DFT results

crystal & space group & case & theory & remark & result & experiment \\
\hline
Al3MoRu2 & P4/mmm & - & GGA-PBEsol & - & compression modulus 204 GPa & - \\
Ni5Si & Cmmm & spins ferromagnetic & PBEsol+SOC & - & magnetic moment per atom 0.09 Bohr magnetons per atom & - \\
orthorhombic chromium monoboride & Cmcm & - & LDA (VWN) & - & calculated energy band gap 0.00 eV & band gap 0 eV (orthorhombic, Bf type, metallic, no gap) \\
TiNi3 & I4/mmm & - & MEAM (force field) & - & Debye temperature derived from elastic moduli 467.6 K & - \\
MnBeZn2S4 & I-42m & on the lattice of MgBeZn2S4 & optB86b-vdW & - & magnetic moment per atom 0.62 Bohr magnetons per atom & - \\
monoclinic ordered GeSe0.75Te0.25 & Pm & -1.6% uniaxial strain along [010] & r2SCAN+rVV10 & - & harmonic mean of the directional hole effective masses 0.394 m₀; energy difference ΔE with respect to the unstrained lattice 1.146 meV per atom; uniaxial stress (tension positive) -0.951 GPa & - \\
monoclinic VReSe4 & Cm & at 4 GPa & HSEsol & doubtful: differences from other cells or methods may come from unequal k-meshes, smearings or other settings & density of states N(E) averaged over approximately EF ± 0.2 eV 0.226 states/eV per atom & - \\
orthorhombic SrCdF4 & Cmcm & - & EV93 & doubtful & harmonic mean of the directional hole effective masses 2.806 m₀ & - \\
monoclinic Li2NiBr5 & Cm & +0.8% biaxial strain in the (010) plane & PET-OMat-S (machine-learned potential) & - & atomic volume 26.8 Å3/atom & - \\
monoclinic Ag3Sn5 & Cm & - & r2SCAN meta-GGA & - & atomic volume 24.1 Å3/atom & - \\
C-type lutetium pyrosilicate & - & - & optB86b-vdW & - & calculated direct band gap 4.695 eV & optical gap 7.15 eV (10 K, exciton peak in synchrotron VUV luminescence excitation) \\
tetragonal CoIr4Fe3 & I4/mmm & - & GGA-PBEsol & - & ρ_calc 16.71 g/cm³; mean NN distance 2.575 Å; length of lattice vector a 3.729 Å; lattice constant c 14.23 Å; ⟨dNN⟩ (Ir site, 12-fold coordination) 2.597 Å & - \\
Li & Im-3m & - & GGA-PBEsol & - & density of states N(E) averaged over approximately EF ± 0.2 eV 0.484 states/eV per atom; average Fermi velocity 8.314 10⁵ m/s; G_VRH 4.17 GPa; Young's modulus (Voigt–Reuss–Hill average) 11.34 GPa; elastic stiffness coefficient c11 14.40 GPa; elastic stiffness coefficient c12 12.97 GPa & shear modulus 4.24 GPa, Young's modulus 11.47 GPa (bcc, 83 K), C11 13.42 GPa (bcc, single crystal, 298 K), C12 11.3 GPa (bcc, single crystal, 195 K, adiabatic) \\
tetragonal RbBe4As3 & P4/mmm & - & AM05 & - & minimum optical phonon frequency ω_min at the Γ point (imaginary modes negative) 59.57 cm^-1 & - \\
CeAu2Ga2 & I4/mmm & - & OFR2 & doubtful & density of states N(E) averaged over approximately EF ± 0.2 eV 0.897 states/eV per atom; largest local magnetic moment (spin contribution) 0.854 μ_B & - \\
Pb2Zn2SeTe3 & P-4m2 & - & GGA-PBEsol & - & E_f -0.24 eV atom⁻¹ & - \\